Calculated properties

compound	symmetry	system	theory	remark	result	observed
orthorhombic ordered In0.6Al0.4P0.8Sb0.2	Imm2, No. 44	uniaxial [100] strain of -1.6%	HSE06	-	volume per atom 24.9 Å3/atom	-
monoclinic Cl2Pb	P21/m, No. 11	-	HSE06	without LO-TO splitting	highest-frequency Γ mode without LO–TO splitting 190 cm-1	-
tetragonal AlAsGaN	P-4m2, No. 115	in the GaAlNP lattice	LAK	-	N(E) within ~0.2 eV of EF 0.089 states/eV per atom	-
orthorhombic CuGa3Mg2	Pmm2, No. 25	-	r2SCAN	doubtful: the k-mesh, or the interpolation on it, may be too coarse	cell length a 3.164 Å; unit-cell parameter b 4.312 Å; lattice parameter c 7.466 Å	-
trigonal Rh3SbZn2	P-3m1, No. 164	uniaxial ε_[11-20] = +3%, ε⊥ = 0	PET-OMat-S (machine-learned potential)	-	strain energy 9.391 meV atom⁻¹; σ_uniaxial (tensile > 0) 6.442 GPa	-
tetragonal CdGaNi2	P4/mmm, No. 123	-	HSE06	-	N(E) within ~0.2 eV of EF 0.398 states/eV per atom; average band velocity magnitude at EF 6.954 10⁵ m/s; Hill-averaged shear modulus GH 45.20 GPa; Hill-averaged Young's modulus 122.0 GPa; c11 164.5 GPa; c12 127.1 GPa	-
trigonal CGaHfTa	P-3m1, No. 164	-	HSE06	-	lowest optical phonon frequency at Γ (imaginary shown as negative) 59.55 cm-1	-
monoclinic OSSe2Si2	C2, No. 5	-	PBEsol+D3(BJ)	-	calculated band gap Eg 2.57 eV	-
rhombohedral BaO3Sb	R-3, No. 148	-2.25% biaxial strain parallel to (11-20)	PBEsol	doubtful: two programs disagree under PBEsol	calculated band gap Eg 0.67 eV	unstrained BaO3Sb (breathing-distorted cubic perovskite, Fm-3m): smallest direct gap 2.54 eV (powder, 300 K, diffuse reflectance spectroscopy)
monoclinic ordered LaAlSe0.5S1.5	Cm, No. 8	-	HSE06	-	calculated band gap Eg 0.70 eV	-
monoclinic Al2Cs2P2S	C2/m, No. 12	-1% biaxial strain parallel to (001)	PET-OMat-S (machine-learned potential)	-	volume per atom 28.4 Å3/atom	-
monoclinic Cu2Se3Zr	C2/m, No. 12	-	r2SCAN	-	volume per atom 21.2 Å3/atom	-
orthorhombic InLa2Te	Cmcm, No. 63	-	r2SCAN	-	volume per atom 33.8 Å3/atom	-
cubic CoGeSn	F-43m, No. 216	-	LAK	-	N(E) within ~0.4 eV of EF 0.634 states/eV per atom; alloy formation enthalpy from the Fm-3m parent compounds CoSn2 and CoGe2 48.95 meV atom⁻¹	-
Sr2GeO4	I4/mmm	+1.5% biaxial strain in the (001) plane	r2SCAN	-	(001) out-of-plane strain -0.975 %	-
orthorhombic SiTi3	Cmcm, No. 63	-	r2SCAN	-	volume per atom 15.5 Å3/atom	-
rhombohedral AlBiO6Zn2	R3, No. 146	-3% (11-20) biaxial strain, out-of-plane dimension fixed	PBEsol	without LO-TO splitting	highest-frequency Γ mode without LO–TO splitting 662 cm-1	-
tetragonal CuPt	P4/nmm, No. 129	in the PtAu lattice	PBEsol	-	N(E) within ~0.2 eV of EF 0.949 states/eV per atom; average band velocity magnitude at EF 3.776 10⁵ m/s; directionally averaged bare plasma frequency 5.867 eV; intraband plasma frequency ωp (E ∥ ab) 6.558 eV; ρ0λ averaged over transport directions 8.563 10⁻¹⁶ Ω m²; resistivity–mean free path product in the basal plane 7.006 10⁻¹⁶ Ω m²	-
tetragonal Cu2FePd	P4mm, No. 99	-	PBEsol+SOC	-	calculated band gap Eg 0.00 eV	-
cubic Ga2MnV	F-43m, No. 216	-	HSE06	doubtful: a missing or small moment may come from starting with too little spin, or none; without LO-TO splitting	highest-frequency Γ mode without LO–TO splitting 257 cm-1	-
monoclinic ordered Ba0.2Sr0.8O	C2/m, No. 12	-	r2SCAN+D4	doubtful	directionally averaged hole effective mass (harmonic mean) 1.512 m_e	-
tetragonal GaY3Zn2	P4/mmm, No. 123	-	HSE06	-	E_f -0.50 eV/atom	-
cubic RhTa3	Pm-3n, No. 223	-	PET-OMAD-S (machine-learned potential)	-	volume per atom 16.7 Å3/atom	-
orthorhombic Al2In2NP3	Amm2, No. 38	-	rSCAN	doubtful: it includes the strain energy of another functional's geometry	E_f -0.48 eV/atom	-